Q: What does PET-OMat-S (machine-learned potential) give for monoclinic V₂ZnO₆ (C2)?
A: The volume per atom is 14.6 Å³/atom.
When V2ZnO6 (C2) is measured, the volume is 11.07 Å³/atom (diffraction).

Task: estimate the HSEsol result for the cubic MoVNb₂ (110) surface (F4̄3m) (8.9-Å-thick slab).
Answer: density of states within about 0.2 eV of the Fermi energy 0.832 states/eV per atom